HfTiN in Cmmm was studied in MACE-MPA-0 (machine-learned potential), where its mean atomic volume equals 14.0 Å³ per atom.

Mg4PCl5 in P-62m was studied in PET-OMAD-S (machine-learned potential), where its lowest zone-centre optic mode frequency (negative when imaginary) equals 63.67 cm-1.

Within PET-OMat-S+D3(BJ) (machine-learned potential), KLaO2 in R-3m ((10-10)-plane biaxial strain: +1.2%) is found to have a strain energy Es of 2.124 meV atom⁻¹ and a mean in-plane stress (negative in compression) of 1.525 GPa.

Within PET-OMAD-S (machine-learned potential), orthorhombic nickel monogermanide in Pnma (at 9 GPa) is found to have a mean atomic volume of 12.4 Å³ per atom. As measured, NiGe (Pnma) at ambient pressure has a volume of 13.40 Å³/atom (diffraction).